DFT results

Task: estimate the DFT-r2SCAN result for tetragonal Zr₃Se (P4₂/n).
Answer: mean atomic volume 20.6 Å³ per atom

Task: estimate the DFT-r2SCAN result for orthorhombic KAg₅Cd₇ (Imm2).
Answer: mean atomic volume 21.2 Å³ per atom

Q: What does DFT-r2SCAN give for Ag24MnSb7O32 (C2)?
A: The mean atomic volume is 13.7 Å³ per atom.

Task: estimate the DFT-r2SCAN result for Sc3NiSi2 (Pnma).
Answer: mean atomic volume 18.1 Å³ per atom

Task: estimate the r²SCAN+rVV10 result for hexagonal BaAgP (P6₃/mmc).
Answer: mean atomic volume 25.7 Å³ per atom
Experimentally, it has a volume of 25.76 Å³/atom (diffraction).

Task: estimate the DFT-r2SCAN result for monoclinic Cu₅Si₂S₇ (Cc).
Answer: mean atomic volume 17.4 Å³ per atom
In the lab, it shows a volume of 17.54 Å³/atom (diffraction).

Task: estimate the DFT-r2SCAN result for tetragonal Ba₂In₇Ge (P4̄m2).
Answer: mean atomic volume 29.7 Å³ per atom

Task: estimate the HSE06+D3 result for monoclinic BiS₂ (C2/m).
Answer: mean atomic volume 22.5 Å³ per atom

Q: What does DFT-r2SCAN give for trigonal TiRhZn (P3̄m1)?
A: The mean atomic volume is 14.4 Å³ per atom.

Task: estimate the DFT-r2SCAN result for rhombohedral Hf₃Ru₄In (R3̄m).
Answer: mean atomic volume 16.7 Å³ per atom

Task: estimate the DFT-r2SCAN result for Pt31IrS32 (Immm).
Answer: mean atomic volume 18.6 Å³ per atom

Q: What does DFT-r2SCAN give for cubic MnCo₇Si₁₆ (Fm3̄m) (spin polarization neglected)?
A: The mean atomic volume is 12.6 Å³ per atom.

Task: estimate the DFT-r2SCAN result for monoclinic Pb₃GeS₄ (Pm).
Answer: mean atomic volume 25.6 Å³ per atom

Task: estimate the DFT-r2SCAN result for orthorhombic Y₂₀Si₁₁Sb (Amm2).
Answer: mean atomic volume 25.0 Å³ per atom

Task: estimate the DFT-r2SCAN result for L10 FeNi.
Answer: mean atomic volume 11.1 Å³ per atom
When FeNi (P4/mmm) is measured, the volume is 11.49 Å³/atom (diffraction).

Q: What does DFT-r2SCAN give for orthorhombic TbO(NO₃) (Aem2)?
A: The mean atomic volume is 12.7 Å³ per atom.

Q: What does DFT-r2SCAN give for monoclinic Ga₇Al₂₄CrN₃₂ (Cm)?
A: The mean atomic volume is 10.7 Å³ per atom.

Q: What does DFT-r2SCAN give for monoclinic Co₃Ni₅ (P2/m)?
A: The mean atomic volume is 10.6 Å³ per atom.

Q: What does DFT-PBEsol give for B2 ScAg?
A: The mean atomic volume is 19.4 Å³ per atom.
In the lab, ScAg (Pm-3m) shows a volume of 19.86 Å³/atom (diffraction).

Task: estimate the DFT-PBEsol result for hexagonal LaPd₂Ga₃ (P6/mmm).
Answer: mean atomic volume 17.9 Å³ per atom
When it is measured, the volume is 18.29 Å³/atom (diffraction).

Task: estimate the r²SCANh result for Cr2SiO4 (Fddd).
Answer: mean atomic volume 10.9 Å³ per atom
In experiments on it, the volume is 10.89 Å³/atom (diffraction).

Task: estimate the DFT-r2SCAN result for Ti4O5 (I4/m).
Answer: mean atomic volume 10.0 Å³ per atom

Q: What does r²SCAN+rVV10 give for rhombohedral ordered InTe₀.₅Se₀.₅ (R3m)?
A: The mean atomic volume is 32.6 Å³ per atom.

Task: estimate the DFT-r2SCAN result for Sc7TaB16 (P6/mmm).
Answer: mean atomic volume 9.8 Å³ per atom

Q: What does DFT-r2SCAN give for triclinic Ga₈Ta₇VF₄₈ (P1)?
A: The mean atomic volume is 16.9 Å³ per atom.

Q: What does DFT-r2SCAN give for MnPd7P2 (I4/mmm)?
A: The mean atomic volume is 15.1 Å³ per atom.

Q: What does DFT-HSE06 give for rhombohedral KNbO₃ (R3̄)?
A: The mean atomic volume is 15.2 Å³ per atom.
Experiment gives KNbO3 (P4mm) a volume of 12.98 Å³/atom (diffraction).

Q: What does DFT-r2SCAN give for La5RuPb3 (P63/mcm)?
A: The mean atomic volume is 32.6 Å³ per atom.

Task: estimate the DFT-r2SCAN result for CoTaTe3 (P21/m).
Answer: mean atomic volume 27.4 Å³ per atom

Q: What does DFT-r2SCAN give for Ba2FeNbO6 (Fm-3m)?
A: The mean atomic volume is 13.4 Å³ per atom.

Task: estimate the DFT-r2SCAN result for orthorhombic Ni₂SnP (Pnma).
Answer: mean atomic volume 14.5 Å³ per atom

Task: estimate the DFT-r2SCAN result for triclinic In₁₀Sn₆S₂₁ (P1).
Answer: mean atomic volume 23.2 Å³ per atom